monoclinic Fe4Ni (C2/m) by GGA-PBE -> shortest distance from Fe to its first shell of neighbours 2.463 Å, longest distance from Fe to its first shell of neighbours 2.652 Å
Fe3PtPd4Ni4 (Pmm2) by MACE-MPA-0 (machine-learned potential) -> volume 13 Å³/atom
Sn3Ge4Se4Te3 (R3m), +1.6% biaxial strain in the (0001) plane by GGA-PBEsol -> calculated band gap 0.2 eV
monoclinic TaVO5 (P2_1/m) by r²SCAN -> volume 13 Å³/atom [observed: TaVO5 (Pnma): volume 16.19 Å³/atom (diffraction)]